Computed values

AlZnRhIr [No. 216], Ag at the Rh position (Ag_{Rh}), 1 in 8 by DFT-HSE06 (remark: doubtful) -> ΔE_sub 1.74 eV
Li5SbO5 [No. 12] by DFT-HSE06 -> average volume per atom 9.7 A^3/atom; vs expt.: volume 9.64 Å³/atom (diffraction)
VHf3N4 [No. 221] by DFT-PBEsol (remark: not the ground state) -> Hill-averaged Poisson ratio 0.244, polycrystalline longitudinal elastic wave velocity vl 6.342 km/s, vt (polycrystal) 3.689 km/s, Debye temperature ΘD from the average sound velocity 549.5 K
Ni2Ru2Mo [No. 107], Pb at the Mo position (Pb_{Mo}), 1 in 5 by DFT-r2SCAN -> density of states within about 0.4 eV of the Fermi energy 1.214 states/eV per atom
calcium metagermanate perovskite [No. 62], B at the Ge position (B_{Ge}), 1 in 8 by DFT-PBEsol -> theoretical HOMO-LUMO gap 0.848 eV
PdCs2TeO6 [No. 164] by vdW-DF2 -> me* 4.54 mₑ
K2RbP (110) surface [No. 225], 11.2 Å film by DFT-r2SCAN -> surface energy per unit area 0.31 J m⁻²
ZnSnS2, isolated sheet by r²SCAN+D3(BJ)-ATM (remark: doubtful) -> ionization energy 6.14 eV
Sn2ZnBeAs4 (100) surface [No. 121], 5.8 Å film by DFT-r2SCAN -> surface energy per unit area 0.85 J m⁻²
Sn2La6NO [No. 225], Bi at the Sn position (Bi_{Sn}), 1 in 8 by DFT-HSE06 -> density of states within about 0.4 eV of the Fermi energy 0.615 states/eV per atom
Ga3PdRh2Sc3 (10-10) surface [No. 189], 12.4 Å film by DFT-HSE06 (remark: doubtful: it includes the strain energy of another functional's geometry) -> surface energy per unit area 1.77 J m⁻²
Zr3Pd5 [P4/mmm], (110) surface, 12.2 Å film by DFT-r2SCAN -> workfunction 4.00 eV
Sn3Ni2 (0001) surface [No. 194], 12.4 Å film by PET-OMat-S (machine-learned potential) -> surface energy per unit area 0.74 J m⁻²
Al4PtGe [No. 123] by DFT-r2SCAN -> unit-cell parameter a 4.269 Å, cell length c 5.857 Å, density 5.843 g/cm3, mean distance to the closest neighbouring atom 2.554 Å, minimum nearest-neighbour distance 2.537 Å
W2Cr3V3 [No. 166] by MACE-MPA-0 (machine-learned potential) -> vt (polycrystal) 3.126 km/s, Debye temperature ΘD from the average sound velocity 437.7 K
TaZr2Se6 [No. 2], As at the Se position (As_{Se}) (next to 2 Ta and 1 Zr), 1 in 24 by HSE06+D3(BJ) (remark: doubtful: it includes the strain energy of another functional's geometry) -> ΔE_sub 1.33 eV
In3SbTe2 [C2/m], Se substituting for Te, 1 in 10 by PBEsol+D3 -> density of states within about 0.4 eV of the Fermi energy 0.305 states/eV per atom
KCrSeTe [R3m], (11-20) surface, 7.9 Å film by HISS -> total magnetic moment per atom 0.75 μB per atom
NiPt2Co3Si3 (11-20) surface [No. 156], 7.6 Å film by DFT-PBEsol -> density of states within about 0.2 eV of the Fermi energy 0.785 states/eV per atom, near-EF spin polarization -36.98 %, maximum spin magnetic moment on a single atom 0.963 μ_B
Al4Cu2Ir2Ru (100) surface [No. 119], 6.1 Å film by optB88-vdW -> density of states within about 0.2 eV of the Fermi energy 0.572 states/eV per atom
Ir2LaGeP [No. 67], Si at the Ge position (Si_{Ge}), 1 in 6 by N12 -> density of states within about 0.4 eV of the Fermi energy 0.586 states/eV per atom
Pd3Sc2Mg [No. 123] by DFT-PBEsol -> softest optical mode frequency at q = 0 (negative if unstable) 84.31 cm-1
Zn2KRb3Ge2 [No. 6], Sr at the Rb position (Sr_{Rb}) (site 3 of 3), 1 in 12 by r²SCAN+rVV10 -> ΔE_sub -0.03 eV
WNb2S5Se [No. 8] by rVV10 -> density of states within about 0.4 eV of the Fermi energy 0.629 states/eV per atom
Ag5Al3 [C2/m], (100) surface, 4.6 Å film by DFT-HSE06 (remark: doubtful: it includes the strain energy of another functional's geometry) -> surface energy per unit area 0.85 J m⁻²
Ga2Au8Sb (110) surface [No. 12], 11.2 Å film by BEEF-vdW (remark: doubtful: the cells may differ in a second way, such as a distortion that only some of them made, so their differences needn't come from the stated change) -> workfunction 4.85 eV
Sr2Ca2SbBiO (100) surface [No. 107], 7.1 Å film by r²SCAN+rVV10 -> workfunction 3.39 eV
ZnMnIn2F6 [No. 225], Al at the Zn position (Al_{Zn}), 1 in 4 by HISS (remark: doubtful: the moment doesn't fit the electron count, so bands are partly filled on this k-mesh) -> theoretical widest gap in the density of states around EF 3.901 eV, theoretical HOMO-LUMO gap 0.000 eV, total spin moment per cell 19.75 μ_B, maximum spin magnetic moment on a single atom 4.492 μ_B
Mg2SrO3 (100) surface [No. 71], 5.0 Å film by DFT-PBEsol -> surface energy per unit area 1.56 J m⁻²
SnGaBaH [No. 156], As at the Sn position (As_{Sn}), 1 in 9 by r²SCAN+rVV10 (remark: doubtful) -> ΔE_sub -0.24 eV
GaIn6N2As5 [No. 160] by DFT-PBEsol -> density of states within about 0.4 eV of the Fermi energy 0.119 states/eV per atom
Al5MoTi2 [No. 123], neutral Ti-on-Al antisite (Ti_{Al}) (next to 8 Al and 4 Mo), 32-atom cell by DFT-PBEsol -> density of states within about 0.4 eV of the Fermi energy 0.711 states/eV per atom